Computed values

We ran DFT-r2SCAN on the (112̄3) facet of Al₃FeLu₂ (R3̄m, rhombohedral) and found that its surface energy per unit area is 1.52 J/m².
When Al₁₀Fe₂La (Cmcm, orthorhombic) is calculated with DFT-r2SCAN, the largest site-resolved magnetic moment is 1.30 Bohr magnetons, the spontaneous magnetization is 0.00 T, the abs(P(EF)) is 0.00 % and the energy gain of the FM state over the most stable alternative spin configuration is -15 meV per magnetic atom.
We ran DFT-HSE06 on SmKP₂S₆ (P2₁, monoclinic) (remark: 4f levels left out) and found that its calculated band gap is 3.50 eV.
We ran DFT-r2SCAN on Fe₆HfGe₆ (P6/mmm, hexagonal) and found that its volume per atom is 13.8 A^3/atom. In the lab, it shows a volume of 13.47 Å³/atom (diffraction).